DFT results

[PW91] L11 PtCu in R-3m, #166, (10-10) face, 6.3 Å film: calculated band gap = 0.0 eV
[vdW-DF] Ti₄Ta₂HfVSi₈ in Cmmm, #65: near-Fermi-level density of states (DOS, window half-width ≈ 0.4 eV) = 0.600 states/eV per atom, formation energy referenced to the Pmmm phases of Ti₂TaVSi₄ and Ti₂TaHfSi₄ = 3.501 meV per atom
[DFT (PBE)] PtTe in R-3m, #166: cell length a = 4.004 Å, c = 20.51 Å, mass per unit volume = 11.29 g/cm3, mean nearest-neighbour distance = 2.620 Å, shortest interatomic contact = 2.620 Å; vs measured: a = 3.958, c = 19.819 Å (295 K, powder X-ray diffraction)
[r²SCAN+rVV10] ordered Hf₀.₅Zr₀.₅N in P4/mmm, #123, neutral Zr vacancy, under +1% of biaxial strain in the (001) plane, 32-atom cell, from the pure elements (remark: doubtful): ΔEf = 2.8 eV
[HSE06@PBE] Sn₂GeSeTe₂ in P3m1, #156, (11-20) face, 8.7 Å film: ionization energy = 4.9 eV
[DFT (PBE)] Cd₂P₂O₇ in C2/m, #12: harmonic mean of the directional hole effective masses = 1.652 m0
[rev-vdW-DF2] PdNb₂S₆ in C2/m, #12, 2D form, 1 layer: energy of cleavage = 0.4 J m⁻²
[r2SCAN meta-GGA] ordered Zr₀.₅Ti₀.₅W₆ in Cmmm, #65: avg. distance from Zr to its 8 NNs = 2.817 Å
[DFT (PBE)] AlB3As4 in P-43m (remark: doubtful): static k value = 11
[PET-MAD-S 1.6+D3(BJ) (machine-learned potential)] ScVSi₂ in Pmn2₁, #31: formation energy per atom = -0.7 eV atom⁻¹
[PBE+D3(BJ)] BiSb3Se2Te4 in Cm, sheet, 3 layers: mean nearest-neighbour distance = 2.985 Å, thickness excluding van der Waals radii = 26.83 Å, mean interlayer spacing ⟨d⟩ = 9.860 Å
[PBE+D3(BJ)] ordered GaTe₀.₅Se₀.₃₇₅S₀.₁₂₅ in P3m1, #156, substitutional Zn impurity at the Ga site (site 7 of 8), 12.5% Zn (remark: doubtful): c = 31.96 Å, mean dopant–neighbour distance over the 4 closest atoms = 2.537 Å